Computed values

Cd$_{2}$V$_{3}$NiO$_{8}$ in P-1, triclinic was studied in PBE+U, where its total magnetic moment per atom equals 0.50 Bohr magnetons per atom. Within PBE+U, NaSrCoF$_{6}$ in P1, triclinic is found to have a total magnetic moment per atom of 0.44 Bohr magnetons per atom. Ni$_{3}$Fe in Pmmn, orthorhombic was studied in DFT (LDA), where its total magnetic moment per atom equals 1.11 Bohr magnetons per atom. In the lab, Ni3Fe (Pm-3m) shows a saturation moment per atom of 1.183 μB (magnetic induction). MnFeAlSb in P2$_{1}$, monoclinic (uniaxial [001] strain of +1.5%) was studied in DFT-PBE, where its total magnetic moment per atom equals 0.84 Bohr magnetons per atom. Ru2NiCo in R-3m was studied in DFT-PBEsol, where its total magnetic moment per atom equals 0.23 Bohr magnetons per atom. ThMn12-type LuTiFe$_{11}$ in Imm2, orthorhombic was studied in DFT-PBE, where its total magnetic moment per atom equals 1.62 Bohr magnetons per atom. In the lab, LuTiFe11 (ThMn12 type, I4/mmm) shows a saturation moment per atom of 1.34 μB (4.2 K). BaFe$_{6}$Ni$_{3}$As$_{5}$ in P6$_{3}$/mmc, hexagonal was studied in DFT-PBE, where its total magnetic moment per atom equals 0.00 Bohr magnetons per atom. Co2Au in P63/mmc (at 6 GPa) was studied in DFT-PBEsol, where its total magnetic moment per atom equals 1.16 Bohr magnetons per atom. SmO in Fm-3m was studied in DFT-PBEsol, where its total magnetic moment per atom equals 2.91 Bohr magnetons per atom. Ta3Mn3Sn2 in P-6m2 was studied in DFT-PBEsol, where its total magnetic moment per atom equals 0.66 Bohr magnetons per atom. Within DFT (LDA), CuCo in P3m1, trigonal (cell parameters taken from RhCo) is found to have a total magnetic moment per atom of 0.83 Bohr magnetons per atom. Fe$_{2}$PtPdNi$_{4}$ in Amm2, orthorhombic (-1.5% strain along [001], no Poisson relaxation) was studied in DFT-PBEsol, where its total magnetic moment per atom equals 1.15 Bohr magnetons per atom. SmMn$_{2}$Si$_{2}$ in I4/mmm, tetragonal was studied in DFT-PBEsol, where its total magnetic moment per atom equals 1.78 Bohr magnetons per atom. triphylite (lithium iron phosphate) was studied in DFT-PBEsol (remark: not the ground state), where its total magnetic moment per atom equals 0.57 Bohr magnetons per atom. Experiment gives LiFePO4 (Pnma) a saturation moment per atom of 0.6286 μB (orthorhombic olivine, single crystal, in a saturating field, 5 K, pulsed-field magnetization). Within optB88-vdW+U, VCuCl2F in C2/m (at 6 GPa) is found to have a total magnetic moment per atom of 0.00 Bohr magnetons per atom. CoCu$_{2}$Al$_{3}$ in P4/mmm, tetragonal was studied in DFT (LDA), where its total magnetic moment per atom equals 0.00 Bohr magnetons per atom.